GGA-PBEsol predicts that RbIBr (#8) (remark: doubtful) has a mean electron effective mass of 0.36 m_e.
HSE12 gives Ni7Ag (Fm-3m) a calculated band gap of 0.00 eV.
GGA-PBEsol gives ordered Si$_{0.5}$Ge$_{0.5}$S$_2$ (#82) (-1% equibiaxial strain in (100)) an energy relative to the unstrained cell of 1.340 meV/atom and a mean in-plane stress, positive in tension of -0.699 GPa.
PET-OMAD-S (machine-learned potential) gives HfNb$_2$MoAs$_4$ (#25) a shear modulus (Hill average) of 89.55 GPa, a Young's modulus (Hill average) of 224.8 GPa, a Poisson's ratio (Hill average) of 0.255, a longitudinal speed of sound in a polycrystal of 5.458 km/s, a transverse speed of sound in a polycrystal of 3.128 km/s and an elastic Debye temperature of 400.5 K.
HSEsol predicts that TaZn$_3$ (#139) has a volume of 14.8 Å³/atom.
DFT-LDA predicts that YNi$_2$B$_2$C (yttrium nickel borocarbide) (#139) (strained +3% in shear between [001] and [100]) has a density of states within about 0.2 eV of the Fermi level of 0.455 states/eV per atom, an energy relative to the unstrained cell of 1.935 meV/atom and a shear stress of 2.010 GPa.
SevenNet-0 (machine-learned potential) predicts that Ca$_2$MgO$_2$I$_2$ (#12) has a lowest optical phonon at the zone centre (negative if imaginary) of 51.21 cm⁻¹.
SevenNet-0 (machine-learned potential) gives BaIrGa2 (Cmmm) (remark: without LO-TO splitting) a highest zone-center phonon frequency of 194 cm-1.
mBEEF gives SmIr3B (Pm-3m) a calculated band gap of 0.00 eV.
rVV10 predicts that C$_7$H$_8$Se (#4) has a volume of 10.5 Å³/atom.
As measured, Pt (Fm-3m) has a volume of 15.08 Å³/atom (diffraction). WC gives Pt (Fm-3m) a volume of 15.2 Å³/atom.
GGA-PBEsol predicts that Rh8CuNi (P4/mmm) (at 16 GPa) (remark: doubtful: two programs disagree under PBEsol) has an extinction coefficient at 589 nm of 6.016.
r²SCAN predicts that Ag$_5$Cu$_3$ (#38) has a lattice constant a of 2.866 Å, a lattice constant b of 5.772 Å, a lattice constant c of 14.66 Å, a density of 9.994 g/cm³, a mean distance to the nearest neighbour of 2.627 Å and a shortest distance from Ag to its first shell of neighbours of 2.639 Å.
r²SCAN+D3(BJ) gives Hf$_2$PtS$_2$Se$_4$ (#8) (ε_[001] = -1%, uniaxial) a lattice constant a of 13.86 Å, a lattice constant b of 3.681 Å, a lattice constant c of 8.526 Å, a density of 7.439 g/cm³, a mean distance to the nearest neighbour of 2.512 Å and a shortest distance from Se to its first shell of neighbours of 2.516 Å.
GGA-PBEsol predicts that UFeGa$_5$ (#123) (uniaxial [110] strain of +3%, laterally clamped) (remark: doubtful) has a net magnetic moment of 0.17 μB/atom.
SevenNet-l3i5 (machine-learned potential) predicts that Sc4Bi3S (Cmmm) has a bulk modulus of 77 GPa.